## trigonal InBN2 in P3m1
HSE06@PBE results
calculated band gap: 1.81 eV

## CuAu-ordered GaAs0.5P0.5
GGA-PBEsol results
calculated band gap: 1.05 eV
observed: GaAs0.5P0.5 (alloy, F-43m): band gap = 2.0 eV (300 K)